Formula  Symmetry  System  lab value  Method  Remark  Result
tetragonal K5AgO2Te  P4/mmm, tetragonal  -  -  AM05  -  electron effective mass 0.53 m₀
C4H5NO4S  P-1  -1% biaxial strain in the (100) plane  -  GW (G0W0 from r2SCAN)  -  computed band-gap energy 6.55 eV
rhombohedral Pt3Cu2 intermetallic  R-3m, rhombohedral  -  -  EAM (force field)  -  cell volume per atom 13.3 Å³/atom
triclinic C8H5ClN4  P-1, triclinic  P = 3 GPa  -  DFT-LDA  -  electron effective mass 1.43 m₀
rhombohedral Cu3AgAl3 intermetallic  R3, rhombohedral  -  -  r2SCAN+SOC  doubtful: it includes the strain energy of another functional's geometry  E − E(P1 order, 50% unlike pairs) 10.61 meV atom⁻¹
monoclinic Y4N2STe2  C2/m, monoclinic  -  -  hybrid DFT (HSE06)  -  lattice parameter along the a axis 13.84 Å; b lattice parameter 4.005 Å; unit-cell parameter c 10.38 Å; crystal density 5.148 g/cm3; mean NN distance 2.430 Å; conventional unit cell angle β 131.2 deg
orthorhombic Ti2V2CN3  Cmmm, orthorhombic  +1.2% [001] uniaxial strain  -  DFT (r2SCAN)  -  computed band-gap energy 0.00 eV
tetragonal titanium palladium silicide TiPdSi2  P4/mmm, tetragonal  -  -  DFT-LDA  -  density of states N(E) averaged over approximately EF ± 0.2 eV 0.455 states/eV per atom; mean carrier speed at the Fermi energy 4.349 10⁵ m/s
trigonal potassium silver manganese chloride KAgMnCl6  P312, trigonal  -  -  MACE-MPA-0 (machine-learned potential)  -  ΔEf -1.16 eV/atom
monoclinic RhAu5 intermetallic  C2/m, monoclinic  -  -  DFT (r2SCAN)  -  crystal density 17.84 g/cm3; conventional unit cell angle β 104.1 deg
rhombohedral barium molybdenum tungsten oxide Ba6MoWO12  R-3, rhombohedral  under biaxial strain of +2% in the (10-10) plane, other dimensions fixed  -  hybrid DFT (HSE06)  -  computed band-gap energy 3.94 eV
rhombohedral Ca4As2HBr  R-3m, rhombohedral  -  -  DFT (PBEsol)  -  elastic Debye temperature θD 263.9 K
LiSbF6  Fm-3m  -  -  HSEsol  -  computed minimum direct energy gap 7.385 eV
monoclinic ZnGe2O5  C2/c, monoclinic  -  -  MACE-MPA-0 (machine-learned potential)  -  ΔEf -1.72 eV/atom
cubic Mn3Pb intermetallic  Pm-3m, cubic  -  -  DFT (PBEsol)  not the ground state  elastic Debye temperature θD 279.4 K
monoclinic potassium lithium rhodium oxide K2Li2RhO4  C2/m, monoclinic  -  -  DFT (r2SCAN)  -  magnetic moment per atom 0.11 Bohr magnetons per atom
monoclinic In3Te2S2  C2/m, monoclinic  in the unit cell of Y3Te2S2  -  N12  -  density of states N(E) averaged over approximately EF ± 0.2 eV 0.271 states/eV per atom
ScVCu4Ga2  P4/mmm  -  -  PBEsol+DMFT  not the ground state  largest paramagnetic-state d-shell local moment at long times 2.587 Bohr magnetons; maximum instantaneous local moment of a d shell 2.959 Bohr magnetons
tetragonal PbSiAs2  I-42d, tetragonal  -  -  DFT (PBEsol)  -  ΔEf 0.06 eV/atom
rhombohedral bismuth vanadium chloride BiVCl6  R-3, rhombohedral  +2% [0001] uniaxial strain  -  DFT (PBEsol)  -  cell volume per atom 24.2 Å³/atom
Ag2In2SnSb  R3m  -  -  DFT (r2SCAN)  -  cell volume per atom 25.1 Å³/atom
cubic Mn4Rh4CuIr3Si4  P-43m, cubic  -  -  SCAN+rVV10  doubtful: it includes the strain energy of another functional's geometry  ΔEf -0.62 eV/atom
monoclinic U2N3I3  Pm, monoclinic  -  -  hybrid DFT (HSE06)  -  magnetic moment per atom 0.04 Bohr magnetons per atom
trigonal In3BP3As  P3m1, trigonal  -  -  MACE-MPA-0 (machine-learned potential)  -  ΔEf 0.08 eV/atom
monoclinic Li2CdSiSe3Te  Cm, monoclinic  -  -  DFT (PBEsol)  doubtful  hole effective mass (harmonic mean over directions) 0.914 m₀
rhombohedral carbonyl sulfide (COS)  R3m, rhombohedral  -  -  optB88-vdW  -  hole effective mass (harmonic mean over directions) 3.498 m₀
tetragonal LiSc2CSn  P4/mmm, tetragonal  -  -  hybrid DFT (HSE06)  -  computed band-gap energy 0.00 eV
monoclinic C4H2N4S4  C2/c, monoclinic  P = 4.5 GPa  -  r2SCAN+D3(BJ)-ATM  -  computed minimum direct energy gap 3.194 eV
wurtzite AlSb  P63mc  -  AlSb (F-43m): bulk modulus = 59.2 GPa  DFT (r2SCAN)  -  B0 56 GPa
orthorhombic strontium silver tin sulfide SrAg2SnS4  I222, orthorhombic  -2.4% axial strain along [010] at fixed cross-section  -  MS0  -  computed minimum direct energy gap 1.087 eV
orthorhombic KCNS  Pbcm, orthorhombic  +3% axial strain along [100] at fixed cross-section  -  HSE06@PBE  -  computed minimum direct energy gap 5.350 eV
tetragonal mercury(I) chloride (HgCl)  I4/mmm, tetragonal  -  volume = 27.35 Å³/atom (diffraction)  MACE-MPA-0+D3(BJ) (machine-learned potential)  -  cell volume per atom 28.3 Å³/atom